Measurements on GeBi2Te4 (R-3m) find a highest zone-centre phonon of 159.8 cm⁻¹ (single crystal, 4 K, Raman scattering). rVV10 predicts that GeBi₂Te₄ (space group R3m, No. 160) (remark: without LO-TO splitting) has a highest zone-center phonon frequency of 159 cm⁻¹.
PBE+D3 predicts that a 2D form of SnCuO₂ (tin copper oxide) (space group P4mm, No. 99) (2L) has a density of states within about 0.2 eV of the Fermi level of 0.249 states/eV per atom.
PBEsol predicts that the Y-Ni-Pd-Al compound Y₃Ni₂PdAl₃ (space group P-6, No. 174) has a volume of 18.2 Å³ per atom.
PBE gives the (0001) surface of Ru-Ga compound Ru₃Ga (space group P6₃/mmc, No. 194) (8.6-Å-thick slab) a computed band gap of 0.00 eV.